{"compound": "trigonal ordered Si0.5Ge0.5", "space_group": "P-3m1", "method": "GGA-PBE", "elastic constant C33 [GPa]": 170.7, "elastic constant C44 [GPa]": 47.04, "Poisson's ratio (Hill average)": 0.198, "Vickers hardness (empirical estimate) [GPa]": 8.409, "longitudinal speed of sound in a polycrystal [km/s]": 6.249, "transverse speed of sound in a polycrystal [km/s]": 3.835}
{"compound": "zinc-blende InSb", "space_group": "F-43m", "method": "TPSS", "calculated band gap [eV]": 0.00, "experiment": "band gap 0.17 eV (ZnS type, 298 K)"}
{"compound": "hexagonal InB2N3", "space_group": "P63/mmc", "method": "r²SCAN+rVV10", "density of states within about 0.4 eV of the Fermi level [states/eV per atom]": 0.107}
{"compound": "rhombohedral La3Rh2 intermetallic", "space_group": "R-3", "method": "r²SCAN", "energy of formation [eV per atom]": -0.70}
{"compound": "cubic barium tantalum oxide (BaTaO3)", "space_group": "Pm-3m", "method": "PET-OMAD-S (machine-learned potential)", "remark": "without LO-TO splitting", "top optical phonon [cm⁻¹]": 561}
{"compound": "tetragonal MnFePt6 intermetallic", "space_group": "P4/mmm", "method": "GGA-PBE", "lattice constant a [Å]": 3.916, "lattice constant c [Å]": 7.847, "density [g/cm³]": 17.68, "mean distance to the nearest neighbour [Å]": 2.759}
{"compound": "orthorhombic silver tin antimonide (Ag12Sn3Sb)", "space_group": "Pmm2", "method": "r²SCAN", "energy of formation [eV per atom]": 0.02}
{"compound": "Au2CuIn", "space_group": "P4/mmm", "system": "+3% biaxial strain in the (001) plane, other dimensions held", "method": "PET-MAD-S 1.6 (machine-learned potential)", "energy relative to the unstrained cell [meV/atom]": 18.44, "mean in-plane stress, positive in tension [GPa]": 5.405}
{"compound": "InGaAl2Sb4", "space_group": "P-4m2", "method": "DFT-LDA", "remark": "without LO-TO splitting", "top optical phonon [cm⁻¹]": 332}
{"compound": "hexagonal NaLaPd10 intermetallic", "space_group": "P6/mmm", "method": "DFT-LDA", "density of states within about 0.4 eV of the Fermi level [states/eV per atom]": 0.837}
{"compound": "hexagonal NbSeS", "space_group": "P-6m2", "method": "GFN1-xTB (tight binding)", "volume [Å³ per atom]": 17.0}
{"compound": "rhombohedral ordered AlP0.5Sb0.5", "space_group": "R3m", "system": "ε_biax = +0.5% in the (0001) plane", "method": "DFT-LDA", "energy relative to the unstrained cell [meV/atom]": 0.569, "mean in-plane stress, positive in tension [GPa]": 0.743}
{"compound": "tetragonal molybdenum palladium germanide (MoPdGe)", "space_group": "P4/nmm", "method": "PET-OMAD-S (machine-learned potential)", "energy of formation [eV per atom]": -0.17}
{"compound": "rhombohedral MgGeN2", "space_group": "R-3m", "system": "ε_biax = +1% in the (0001) plane", "method": "r²SCAN", "calculated smallest direct gap [eV]": 3.344, "experiment": "MgGeN2 (Pna21): band gap 4.28 eV (film, optical transmittance)"}
{"compound": "rhombohedral ordered In0.5Al0.5P0.75As0.25", "space_group": "R3m", "system": "ε_biax = -2.4% in the (0001) plane", "method": "RPBE", "mean electron mass [electron masses]": 0.28}
{"compound": "orthorhombic ordered Hf0.25Zr0.25Ti0.5Si2", "space_group": "Amm2", "method": "DFT-LDA", "remark": "doubtful: it includes the strain energy of another functional's geometry", "energy of formation [eV per atom]": -0.69}